Calculated properties

* cubic CsO4Cl: PET-OMat-S+D3(BJ) (machine-learned potential) atomic volume 20.9 Å³ per atom [experiment: volume 21.01 Å³/atom (diffraction)]
* Fe5GeSi2 [#55]: DFT-PBE atomic volume 11.2 Å³ per atom
* HgCdS2 [#160], (0001) biaxial strain, ε = -2.4%: Stillinger-Weber (force field) atomic volume 24.2 Å³ per atom
* RuBiO3 [#161]: SevenNet-0 (machine-learned potential) (remark: doubtful: it relaxed to a cell whose proportions differ from the given one's by over 8%) atomic volume 13.1 Å³ per atom
* AlYSc2O6 [#8]: MACE-MPA-0 (machine-learned potential) atomic volume 13.0 Å³ per atom
* CsLuC2O6 [C2/c], at 5 GPa: PBE+D3(BJ) atomic volume 13.1 Å³ per atom
* cubic gallium mononitride, (001) biaxial strain, ε = +0.8%: DFT-PBEsol atomic volume 11.4 Å³ per atom [experiment: unstrained GaN (P63mc): volume 11.52 Å³/atom (diffraction)]
* MoNbSe2Te2 [#187], P = 1.5 GPa: DFT (LDA) atomic volume 21.3 Å³ per atom
* Ru4GeSi3 [#146]: DFT-PBE atomic volume 13.6 Å³ per atom
* InS [P63mc]: DFT-PBEsol atomic volume 27.0 Å³ per atom [experiment: InS (Pnnm): volume 23.29 Å³/atom (diffraction)]
* ditantalum pentoxide [#59]: DFT-PBEsol atomic volume 13.8 Å³ per atom [experiment: Ta2O5 (Pmmm): volume 12.73 Å³/atom (diffraction)]
* InCu7O4 [C2/m]: MACE-MPA-0 (machine-learned potential) atomic volume 14.4 Å³ per atom
* GaCuRuCr [#99], P = 12 GPa: CHGNet 0.3.0 (machine-learned potential) (remark: doubtful: it relaxed to a cell whose proportions differ from the given one's by over 8%) atomic volume 12.6 Å³ per atom
* SbSI [Pnma], +1% biaxial strain in the (001) plane: PBE+D3(BJ) atomic volume 29.1 Å³ per atom [experiment: unstrained SbSI (Pnma): volume 29.73 Å³/atom (diffraction)]
* α-elemental chromium: MEAM (force field) atomic volume 12.0 Å³ per atom [experiment: volume 11.99 Å³/atom (diffraction)]
* silver(I) phosphide [#194]: DFT-PBE atomic volume 18.0 Å³ per atom